* KLaTe2 (R-3m), +3% uniaxial strain along [1-100]: revPBE theoretical band gap 1.74 eV
* Al2PAs (P-4m2, tetragonal), +2% uniaxial strain along [110]: PBEsol theoretical band gap 1.25 eV
* WMo2S6 (Cm), -1.5% uniaxial strain along [010]: PBE+D3(BJ) theoretical band gap 0.83 eV
* ZrOS (P-4m2, tetragonal): PBE0@PBE theoretical band gap 3.63 eV
* Ga7InSe8 (P3m1, trigonal): HSE06@PBE theoretical band gap 1.52 eV
* Fe2TiZrH2 (Amm2, orthorhombic): PBE theoretical band gap 0.00 eV
* Mg3Sb2 (Pn-3m): HSE06@PBE theoretical band gap 0.93 eV [experiment: Mg3Sb2 (hexagonal, P-3m1): band gap = 0.82 eV]
* In4TeSe2S (P3m1): PBE+D3 theoretical band gap 0.25 eV
* Ga2InYO6 (Cm, monoclinic), +2.4% uniaxial strain along [100]: HSE06@PBE theoretical band gap 3.44 eV
* TiWAs2 (Imm2), +1% biaxial strain in the (010) plane: AM05 theoretical band gap 0.00 eV
* Mg4S2SeTe (Imma, orthorhombic), Imma order with 46% unlike pairs: HSE06@PBE theoretical band gap 1.54 eV
* Na2TaNbO6 (P4/mmm), +2.25% shear strain between [001] and [100]: HSE06@PBE theoretical band gap 3.57 eV
* Mg3Zn2O5 (R-3m), at 8 GPa: HSE06 theoretical band gap 4.31 eV
* Al2AsPO8 (I-4, tetragonal), -1.2% biaxial strain in the (001) plane: HSE06@PBE theoretical band gap 6.71 eV
* ScCuO2 (P63/mmc, hexagonal), on the lattice of CuInO2: GW (G0W0 from PBEsol) theoretical band gap 3.56 eV [experiment: unstrained ScCuO2 (phase not stated): band gap = 3.5 eV]
* HfPbO2S (P4/mmm, tetragonal): HSE06@PBE theoretical band gap 2.01 eV
* Th2SbPTe2 (P-4m2, tetragonal): PBEsol theoretical band gap 0.00 eV
* In3Ga2AlN6 (P3m1): PBE (remark: doubtful: the gap is so narrow that the bands may be crossed or inverted) theoretical band gap 0.13 eV
* SnZrSe4 (P-3m1, trigonal), -1.2% biaxial strain in the (0001) plane: PBE+D3(BJ) theoretical band gap 0.15 eV
* 4H-SiC (P63mc, hexagonal), started as P63mc: HSE06@PBE theoretical band gap 3.17 eV [experiment: band gap = 3.2 eV (4H, 298 K)]
* Ni3Pd3Na2Ge4 (P6/mmm, hexagonal), -1% uniaxial strain along [0001]: PBE theoretical band gap 0.00 eV
* BiScSe2Te (R3m, rhombohedral): vdW-DF-cx theoretical band gap 0.63 eV
* Al2LuLaO6 (P4/mmm, tetragonal), at 1.5 GPa: HSE06@PBE theoretical band gap 4.91 eV
* InCu2ScO4 (P2/m, monoclinic): vdW-DF-C09 theoretical band gap 1.33 eV
* Mn2SeTe (P-6m2): PBEsol theoretical band gap 0.00 eV [experiment: Mn2SeTe (alloy, P63mc): band gap = 2.7 eV (film, UV-visible optical transmission)]
* SnHfS4 (P-3m1, trigonal), on the lattice of HfSnSe4: HSE06 theoretical band gap 1.97 eV
* SnSi7C8 (Cm): optB88-vdW theoretical band gap 1.83 eV
* SnTaS4 (P2/m, monoclinic): r²SCAN+rVV10 theoretical band gap 0.00 eV
* BiGaO4 (P3121, trigonal): WC theoretical band gap 1.01 eV
* Hf2LaKO6 (P4/mmm, tetragonal): r2SCAN theoretical band gap 4.06 eV
* PdCoW8Si2 (P422, tetragonal): PBEsol theoretical band gap 0.00 eV
* ZrHf3O8 (Pmm2, orthorhombic), at 4 GPa: HSE06@PBE theoretical band gap 6.37 eV